Simulation summary

compound, symmetry, case, functional, remark, result, experiment
La5Ag4Cu, P4/mmm, "(101) surface, 10.8 Å film", MACE-MPA-0 (machine-learned potential), -, surface energy per unit area 0.83 J/m2, -
monoclinic Sn3Ge4Si5, Cm, "indium on the tin site (next to 2 Ge, 1 Si and 1 Sn), 1 out of 6", DFT (LDA), -, density of states within about 0.4 eV of the Fermi energy 0.114 states/eV per atom, -
monoclinic In7GaAsSb7, Cm, "sulfur on the antimony site (site 1 of 7), 1 out of 21", DFT-PBEsol, doubtful, substitution energy E_sub -0.49 eV, -
InPd2SnBi, C2/m, -, DFT-r2SCAN, -, formation energy per atom -0.35 eV atom⁻¹, -
triclinic Cr9Li2Si16, P1, two widely spaced dopants, SevenNet-l3i5+D3(BJ) (machine-learned potential), -, E(pair) − E(isolated defects) 0.271 eV, -
monoclinic YScSe2, Cm, -, MACE-MPA-0 (machine-learned potential), -, "elastic constant C44 65.79 GPa; VRH Poisson's ratio 0.258; polycrystalline longitudinal sound velocity 5.168 km/s; speed of sound (shear waves, polycrystal) 2.953 km/s; elastic Debye temperature θD 345.7 K", -
(110)-oriented orthorhombic B2NP surface, Pmc21, 10.0-Å-thick slab, WC, -, calculated bandgap energy 0.99 eV, -
double perovskite La2CoPtO6, -, -, optB88-vdW, -, largest atomic spin magnetic moment 2.382 μ_B, "ordered moment = 2.8 μB (monoclinic double perovskite, for Co, 12 K, neutron powder diffraction)"
SrRuPF, P4/nmm, "(100) surface, 14.0 Å film", DFT-r2SCAN, -, mean nearest-neighbour (NN) spacing 2.360 angstrom; slab thickness between the outermost nuclei 12.27 angstrom; minimum interatomic distance 2.251 angstrom, -
(110)-oriented tetragonal TiTa4W5 surface, P4/mmm, 9.0-Å-thick slab, DFT-HSE06, -, density of states within about 0.2 eV of the Fermi energy 0.712 states/eV per atom, -
tetragonal CaMg4Sn3, P4/mmm, "neutral magnesium vacancy defect, 32-atom simulation cell, with respect to the elemental phases", PET-OMAD-S (machine-learned potential), -, formation enthalpy 0.75 eV, -
TiIrSi, Pnma, "neutral Ir-on-Si antisite, 24-atom cell, from the pure elements", DFT-r2SCAN, -, formation enthalpy 2.21 eV, -
NbIrCo4, F-43m, "Mn substituting for Co, 1 in 16", HISS, doubtful: the cell isn't fully relaxed, density of states within about 0.4 eV of the Fermi energy 0.344 states/eV per atom; spin polarization near the Fermi level -13.80 %; cell spin magnetic moment 33.03 μ_B; largest atomic spin magnetic moment 3.872 μ_B, -
(101)-oriented tetragonal CaZr4Zn5 surface, P4/mmm, 9.9-Å-thick slab, OFR2, doubtful: it includes the strain energy of another functional's geometry, surface energy per unit area 1.69 J/m2, -
tetragonal SnC6Si, I-4, -, TASK, -, electron band mass 0.82 m_e, -
trigonal SrCa2N2, P-3m1, "silicon on the nitrogen site, 1 out of 12", DFT-r2SCAN, -, unit cell dimension a 4.019 angstrom; unit cell dimension c 6.975 angstrom; mean dopant–neighbour distance over the 7 closest atoms 3.028 angstrom; atomic volume change ΔΩ/Ω0 5.774 %, -